| Formula | Symmetry | System | experimental value | Method | Remark | Result |
|---|---|---|---|---|---|---|
| W2Hf3C5 | R-3m | - | - | PBEsol | - | volume 11 Å³ per atom |
| tetragonal intermetallic RuPt₄Ni₃ | No. 139 | - | - | r²SCAN | - | volume 14 Å³ per atom |
| hexagonal barium gold silicide BaAu₂Si | No. 194 | - | - | PET-OMAD-S (machine-learned potential) | without LO-TO splitting | highest zone-center phonon frequency 219 cm⁻¹ |
| monoclinic C₂H₆Cd | No. 14 | at 2 GPa | - | HSE06+D3(BJ) | - | theoretical band gap 5.0 eV |
| orthorhombic intermetallic MnNi₅Ag₆ | No. 71 | - | - | SevenNet-0 (machine-learned potential) | - | formation energy 0.2 eV per atom |
| SrScS2 | R-3m | - | - | RPA@r²SCAN | - | formation energy -2.2 eV per atom |
| cubic intermetallic Ti₃Cu | No. 221 | +1% biaxial strain in the (110) plane | - | rSCAN | - | density of states within about 0.2 eV of the Fermi level 1.520 states/eV per atom; mean Fermi velocity 1.669 10⁵ m/s |
| LaGe4C4 | P-6m2 | - | - | WC | - | density of states within about 0.2 eV of the Fermi level 0.376 states/eV per atom |
| trigonal ordered Ta₀.₅Nb₀.₅Fe₂ | No. 164 | - | - | MACE-MPA-0 (machine-learned potential) | - | volume 13 Å³ per atom |
| HgTcF6 | C2/m | +1.12% shear strain between [001] and [010] | - | r²SCAN+D3(BJ) | - | mean distance to the nearest neighbour 1.963 Å; shortest distance from F to its first shell of neighbours 1.855 Å; longest distance from F to its first shell of neighbours 1.948 Å |
| SiSn | P63mc | +2% biaxial strain in the (0001) plane | - | PET-OMAD-S (machine-learned potential) | - | volume 28 Å³ per atom |
| hexagonal TiCr₂AlC₂ (chromium titanium aluminum carbide) | No. 194 | -2% uniaxial strain along [0001] | - | PBEsol | - | mean transverse strain 0.663 % |
| W6PtRh | P4/mmm | - | - | MACE-MPA-0 (machine-learned potential) | - | volume 16 Å³ per atom |
| wurtzite-derived Mg₂PN₃ | - | +0.75% uniaxial strain along [001] | Mg2PN3 (Cmc21): a = 9.759, b = 5.635, c = 4.743 Å (diffraction, on the paper's own axes) | HSE06 | - | lattice constant a 9.686 Å; lattice constant b 5.628 Å; lattice constant c 4.728 Å; density 3.134 g/cm³; mean distance to the nearest neighbour 1.774 Å; shortest distance from Mg to its first shell of neighbours 2.068 Å |
| trigonal Ga₆As₅Sb | No. 156 | - | - | r²SCAN+D3(BJ) | - | volume 23 Å³ per atom |
| orthorhombic intermetallic Ru₃RhAl₄ | No. 65 | - | - | PET-OMat-S (machine-learned potential) | - | bulk modulus 193 GPa |
| trigonal Nb₂C (diniobium carbide) | No. 164 | - | Nb2C (phase not stated): formation enthalpy = -185.8 kJ/mol (298 K) | RPA@r²SCAN | - | formation energy -0.6 eV per atom |
| rhombohedral InF₃ (indium fluoride) | No. 167 | - | band gap = 8.2 eV | PBE0@PBE | - | theoretical band gap 7.1 eV |
| Pb7S3Se3Te | R3m | +2% biaxial strain in the (0001) plane | - | vdW-DF | - | theoretical band gap 0.5 eV |
| tetragonal intermetallic Mn₄FePtCo₄ | No. 99 | - | - | r²SCAN | - | density 9.674 g/cm³; mean distance to the nearest neighbour 2.493 Å; lattice constant a 2.861 Å; lattice constant c 14.82 Å; mean distance from the Co site to its first shell of neighbours 2.615 Å |
| hexagonal intermetallic Hf₆NiGa₂ | No. 189 | - | - | SOGGA | - | formation energy -0.4 eV per atom |
| CaZrO3 | Amm2 | on the lattice of PbZrO3 | - | vdW-DF | - | theoretical smallest direct gap 4.069 eV |
| tetragonal intermetallic RaCr₂Bi₂ | No. 139 | at 2 GPa | - | r²SCAN | - | density of states within about 0.2 eV of the Fermi level 0.478 states/eV per atom; largest spin moment on one atom 3.955 μB |
| rhombohedral lanthanum cobalt germanide La₂Co₂Ge | No. 166 | - | - | MS1 | - | theoretical band gap 0.0 eV |
| trigonal magnesium mercury zinc sulfide MgHgZnS₃ | No. 156 | - | - | HSE06@PBE | - | theoretical band gap 1.9 eV |
| monoclinic intermetallic TaWCo₃ | No. 9 | - | - | HSE06 | doubtful: it includes the strain energy of another functional's geometry | formation energy 0.4 eV per atom |
| cubic CmPt₂ | No. 227 | at 12 GPa | - | r²SCAN | without LO-TO splitting | highest zone-center phonon frequency 252 cm⁻¹ |
| monoclinic lanthanum molybdenum oxide La₂Mo₄O₁₅ | No. 14 | +0.5% biaxial strain in the (001) plane | - | PBEsol | - | volume 15 Å³ per atom |
| trigonal intermetallic Hf₂Mn₄Al₃ | No. 164 | spins ferromagnetic | - | WC | - | net magnetic moment 0.3 μB per atom |
| tetragonal intermetallic NbIr₃Al₂ | No. 123 | - | - | SG4 | - | formation energy -0.8 eV per atom |
| triclinic C₉H₈BrNO | No. 2 | - | - | rVV10 | - | lowest optical phonon at the zone centre (negative if imaginary) 46.72 cm⁻¹ |
| Cu4Ni | I4/mmm | - | - | PET-OMat-S (machine-learned potential) | - | lowest optical phonon at the zone centre (negative if imaginary) 109.6 cm⁻¹ |